DFT results

| formula | symmetry | case | theory | remark | result | expt. |
|---|---|---|---|---|---|---|
| Pt4SiGe | P-6m2 | - | GGA-PBEsol | - | volume 15 Å^3/atom | - |
| SnGe$_{2}$N$_{4}$ | R3m | - | HSE06 | - | calculated lowest direct bandgap 1.958 eV | - |
| B2 NiAl | Pm$\bar{3}$m | - | r²SCAN | - | volume 12 Å^3/atom | volume 11.96 Å³/atom (diffraction) |
| AlBNSb | Pmm2 | - | GGA-PBEsol | - | electronic DOS in a window of about ±0.2 eV centered on the Fermi energy 0.252 states/eV per atom; average band velocity magnitude at E$_{F}$ 7.176 10⁵ m/s | - |
| InF$_{3}$ | Pm$\bar{3}$m | on the lattice of ScF3 | GGA-PBEsol | - | isotropic Poisson ratio (VRH) 0.379 | - |
| ScIrSi$_{3}$ | I4mm | - | MACE-MPA-0 (machine-learned potential) | without LO-TO splitting | top zone-centre optical mode 406 cm-1 | - |
| NbMoSe$_{2}$S$_{2}$ | P$\bar{6}$m2 | - | r²SCAN | doubtful: it includes the strain energy of another functional's geometry | ΔH$_{f}$ -0.9 eV/atom | - |
| Hg$_{8}$S$_{5}$Se$_{3}$ | P3m1 | -0.8% uniaxial strain along [0001] | PET-OMAD-S (machine-learned potential) | - | strain energy per atom 0.312 meV atom⁻¹; uniaxial tensile stress (negative in compression) -0.476 GPa | - |
| WMo$_{3}$S$_{8}$ | Pmm2 | - | HSE06@PBE | - | calculated E$_{g}$ 1.3 eV | - |
| HfNi2Si2 | I4/mmm | +2% biaxial strain in the (001) plane | r²SCAN | - | electronic DOS in a window of about ±0.2 eV centered on the Fermi energy 0.456 states/eV per atom; strain energy per atom 7.236 meV atom⁻¹; half-trace of the in-plane stress tensor (compression negative) 4.312 GPa | - |
| 4H-ZnS | P6$_{3}$mc | -2.25% biaxial strain in the (0001) plane | PBE+D3(BJ) | - | volume 19 Å^3/atom | unstrained ZnS (4-layer polytype, P63mc): volume 19.81 Å³/atom (diffraction) |
| Hf$_{2}$Zr$_{3}$O$_{10}$ | R$\bar{3}$m | - | PET-MAD-S 1.6 (machine-learned potential) | - | volume 11 Å^3/atom | - |